DFT results

| Crystal | Symmetry | Case | measured | Theory | Remark | Result |
|---|---|---|---|---|---|---|
| Mg$_{2}$BaSb$_{2}$O$_{8}$ | R-3 | - | - | DFT (PBEsol) | - | electron effective mass m* 0.37 m₀ |
| ordered Cd$_{0.2}$Zn$_{0.8}$S | R3m | - | - | DFT (PBEsol) | - | Debye temperature from elastic constants 316.9 K |
| PtPdMg$_{2}$Sr$_{2}$Si$_{4}$ | C222 | - | - | rVV10 | - | density of states N(E) averaged over approximately E$_{F}$ ± 0.2 eV 0.332 states/eV per atom |
| Nd$_{3}$LaBa$_{4}$N$_{4}$ | I4mm | - | - | MACE-MPA-0 (machine-learned potential) | - | highest zone-center phonon frequency of the computed cell 579.9 1/cm |
| Pd$_{2}$CaGe$_{2}$ | I4/mmm | - | - | DFT (PBEsol) | - | formation energy per atom -0.7 eV per atom |
| Al$_{2}$InN$_{3}$ | Imm2 | (010) in-plane biaxial strain of +1%, no out-of-plane cell relaxation | - | GAM | - | strain energy E$_{s}$ 2.613 meV atom⁻¹; mean in-plane stress σ$_{∥}$ (positive = tensile) 3.666 GPa |
| BaPt2Cd | R-3m | - | - | hybrid DFT (HSE06) | without LO-TO splitting | top zone-centre optical mode 183 1/cm |
| TiAs | P63/mmc | at 2.5 GPa | - | HSE03 | - | density of states N(E) averaged over approximately E$_{F}$ ± 0.2 eV 0.339 states/eV per atom |
| AlCdCuS$_{3}$ | Cm | - | - | r2SCAN+D3(BJ)-ATM | doubtful | hole effective mass m$_{h}$* harmonically averaged over directions 0.997 m₀ |
| Ni$_{4}$Co | Immm | - | - | DFT (r2SCAN) | - | lowest zone-centre optic mode frequency (negative when imaginary) 116.5 1/cm |
| MgHf2O5 | Cmcm | - | - | DFT (PBEsol) | - | total (electronic + ionic) dielectric constant 12 |
| Cd$_{3}$MgSe$_{2}$S$_{2}$ | Cmm2 | - | - | DFT (LDA) | - | formation energy per atom -0.8 eV per atom |
| MnRh2Ga | Fm-3m | +0.75% uniaxial strain along [001] | - | BEEF-vdW | - | total magnetic moment per atom 1.1 μB per atom |
| TaW$_{3}$ | Ama2 | - | - | DFT (PBEsol) | without LO-TO splitting | top zone-centre optical mode 250 1/cm |
| Ti2ZnSn | P4/mmm | - | - | DFT (PBEsol) | without LO-TO splitting | top zone-centre optical mode 298 1/cm |
| MoCd$_{3}$N$_{4}$ | Pmn2$_{1}$ | - | - | PET-OMat-S (machine-learned potential) | - | incompressibility 110 GPa |
| CuCa$_{2}$N$_{2}$ | I4/mmm | - | - | PBEsol+SOC | - | density of states N(E) averaged over approximately E$_{F}$ ± 0.2 eV 0.679 states/eV per atom |
| ZrS$_{2}$ | P6$_{3}$mc | constrained to the VS$_{2}$ lattice | unstrained ZrS2 (phase not stated): band gap 1.68 eV (single crystal, 298 K, indirect, E perpendicular to c, optical transmission) | HSEsol | - | computed band gap E$_{g}$ 0.0 eV |
| TaBa$_{2}$RbO$_{5}$ | Immm | - | - | DFT (LDA) | doubtful | hole effective mass m$_{h}$* harmonically averaged over directions 3.050 m₀ |
| 2H-SnS2 | P-3m1 | +1.6% biaxial strain in the (10-10) plane, other dimensions held | - | rVV10 | - | strain energy E$_{s}$ 3.204 meV atom⁻¹; mean in-plane stress σ$_{∥}$ (positive = tensile) 1.296 GPa |
| Pd$_{8}$Te | I4/mmm | +2% uniaxial deformation along [001] | - | DFT (r2SCAN) | - | average transverse strain -0.821 % |
| Sc$_{2}$O | Fddd | - | - | DFT (PBEsol) | - | density of states N(E) averaged over approximately E$_{F}$ ± 0.4 eV 0.743 states/eV per atom |
| CuRh$_{2}$Hf$_{3}$ | P4/mmm | - | - | LAK | doubtful: it includes the strain energy of another functional's geometry | formation energy per atom -0.6 eV per atom |
| Al$_{2}$SbBi | P-4m2 | - | - | hybrid DFT (HSE06) | - | computed band gap E$_{g}$ 1.1 eV |
| Ga$_{2}$Hf | Cmcm | - | Ga2Hf (I41/amd): volume 17.36 Å³/atom (diffraction) | PET-OMAD-S (machine-learned potential) | - | average volume per atom 17 Å^3/atom |
| Nb2Se | P4/nmm | - | - | rev-vdW-DF2 | - | incompressibility 80 GPa |
| Sc3InY2N6 | P3m1 | - | - | PET-OMAD-S (machine-learned potential) | - | formation energy per atom -1.6 eV per atom |
| SnSr$_{2}$O$_{4}$ | Cmce | - | - | MACE-MPA-0+D3(BJ) (machine-learned potential) | - | lowest zone-centre optic mode frequency (negative when imaginary) -34.60 1/cm |
| Pb2GeSn | P-4m2 | - | - | PET-OMAD-S (machine-learned potential) | without LO-TO splitting | top zone-centre optical mode 174 1/cm |
| Ag10PtAu | Fmmm | - | - | vdW-DF-cx | - | formation energy per atom 0.0 eV per atom |
| LaHfAu2Ga2 | P-6m2 | - | - | SCAN+rVV10 | - | average volume per atom 20 Å^3/atom |
| TiZnCu$_{2}$S$_{2}$Se$_{2}$ | Fmm2 | - | - | PET-OMat-S (machine-learned potential) | - | average volume per atom 21 Å^3/atom |